NaO3Br (R3m) by SevenNet-0 (machine-learned potential) (remark: doubtful: the cell is unstable against strain in DFT) → elastic constant C11 22.06 GPa, elastic constant C12 26.17 GPa, elastic constant C13 6.23 GPa, elastic constant C33 27.61 GPa, elastic constant C44 -6.02 GPa
layered hexagonal MgMoN2, external pressure of 12 GPa by DFT (PBEsol) → lowest optical phonon at the zone centre (negative if imaginary) 133.9 cm⁻¹, mean lattice thermal conductivity at 300 K 73.18 W/(m K), lattice thermal conductivity across the c axis at 300 K 89.94 W/(m K), lattice thermal conductivity along the c axis at 300 K 39.65 W/(m K), mean lattice thermal conductivity at 300 K with a single isotope of each element 95.53 W/(m K)
B2 ZrRu (Pm-3m), -1.5% biaxial strain in the (001) plane by WC → volume 16.7 Å³ per atom [experiment: unstrained ZrRu (Pm-3m): volume = 17.16 Å³/atom (diffraction)]
zinc blende aluminium phosphide (F-43m, No. 216), [110], [001] shear strain component = +2.4% by GW (G₀W₀@LDA) → calculated band gap 2.26 eV [experiment: unstrained AlP (F-43m): band gap = 2.45 eV (300 K, indirect absorption edge)]
InAlP2 (P-4m2, No. 115), (100) in-plane biaxial strain of +1.6% by PBE+D3(BJ) → volume 23.5 Å³ per atom
HfP2 (P6/mmm) by MS2 → calculated band gap 0.00 eV
β-cristobalite silicon dioxide (I-42d, No. 122) by MACE-MPA-0 (machine-learned potential) → energy of formation -2.98 eV per atom [experiment: SiO2 (alpha quartz, P3121): formation enthalpy = -910.94 kJ/mol]
HgZn2Se2Te (P3m1, No. 156) by PET-OMAD-S (machine-learned potential) → bulk modulus 53 GPa
B2 caesium bromide, external pressure of 2 GPa by DFT (PBEsol) → volume 34.7 Å³ per atom
rock salt zirconium monocarbide, external pressure of 4 GPa by DFT (PBEsol) → electron-phonon coupling constant λ 0.166, electrons' mean free path at 300 K 23.94 nm
BeZn2S3 (P3m1, No. 156), +3% (10-10) biaxial strain, out-of-plane dimension fixed by B3LYP → calculated band gap 4.06 eV
Mo3Ag (Pm-3m, No. 221) by r2SCAN meta-GGA → energy of formation 0.44 eV per atom
AlB2-type niobium diboride (P6/mmm, No. 191), (11-20) in-plane biaxial strain of +1% by DFT (PBEsol) → density of states within about 0.2 eV of the Fermi level 0.349 states/eV per atom, mean Fermi velocity 8.060 10⁵ m/s, Drude plasma energy (mean over directions) 8.408 eV, resistivity times mean free path, ρλ (mean over directions) 6.124 10⁻¹⁶ Ω m², energy relative to the unstrained cell 3.628 meV/atom, mean in-plane stress, positive in tension 6.276 GPa
titanium (P6/mmm, No. 191) by r2SCAN meta-GGA → density of states within about 0.2 eV of the Fermi level 0.804 states/eV per atom, mean Fermi velocity 2.256 10⁵ m/s, shear modulus (Hill average) 70.49 GPa, Young's modulus (Hill average) 176.5 GPa, elastic constant C11 210.4 GPa, elastic constant C12 84.88 GPa [experiment: shear modulus = 60 GPa (polycrystal, resonant ultrasound), Young's modulus = 152 GPa (polycrystal, resonant ultrasound), C11 = 178.9 GPa (300 K, measured polycrystal stiffness), C12 = 90.2 GPa (300 K, measured polycrystal stiffness)]
Ru2Ir (P-3m1, No. 164) by DFT (PBEsol) → density of states within about 0.2 eV of the Fermi level 0.920 states/eV per atom, mean Fermi velocity 6.023 10⁵ m/s, shear modulus (Hill average) 239.6 GPa, Young's modulus (Hill average) 588.1 GPa, elastic constant C11 716.3 GPa, elastic constant C12 204.4 GPa
cubic barium ruthenium trioxide by r2SCAN meta-GGA (remark: doubtful) → density of states within about 0.2 eV of the Fermi level 0.251 states/eV per atom, largest spin moment on one atom 1.648 μB
gamma-cuprous iodide by GW (G₀W₀@PBE) → calculated smallest direct gap 1.779 eV [experiment: band gap = 2.95 eV]
caesium auride (Pm-3m, No. 221), +2.4% (110) biaxial strain, out-of-plane dimension fixed by AM05 → energy relative to the unstrained cell 4.354 meV/atom, mean in-plane stress, positive in tension 0.720 GPa
α′-Ag3In, (001) in-plane biaxial strain of -1.5% by DFT (PBEsol) → mean distance to the nearest neighbour 2.883 Å, shortest distance from In to its first shell of neighbours 2.883 Å
AlBN2 (P-4m2) by DFT-LDA (remark: doubtful: the cell and its end members may not have kept one structure) → energy of mixing from BN and AlN in the F-43m structure 327.8 meV/atom
Ti3NbN4 (Pm-3m, No. 221) by GFN1-xTB (tight binding) → longitudinal speed of sound in a polycrystal 7.561 km/s, transverse speed of sound in a polycrystal 4.035 km/s, elastic Debye temperature 657.4 K
hexagonal nickel monotelluride by DFT (PBE) → elastic constant C33 144.9 GPa, elastic constant C44 33.05 GPa, Poisson's ratio (Hill average) 0.338, longitudinal speed of sound in a polycrystal 4.289 km/s, transverse speed of sound in a polycrystal 2.124 km/s, elastic Debye temperature 266.0 K
Rb4Br3Cl (Pm-3m, No. 221) by PET-OMAD-S (machine-learned potential) → shear modulus (Hill average) 7.36 GPa, Young's modulus (Hill average) 18.93 GPa, highest zone-centre vibration of the computed cell 94.12 cm⁻¹, energy of mixing from RbCl and RbBr in the Fm-3m structure 5.593 meV/atom, Poisson's ratio (Hill average) 0.285, longitudinal speed of sound in a polycrystal 2.730 km/s
AlSb (F-43m), +3% uniaxial strain along [110] by DFT (PBEsol) → bulk modulus 51 GPa [experiment: unstrained AlSb (F-43m): bulk modulus = 58.2 GPa]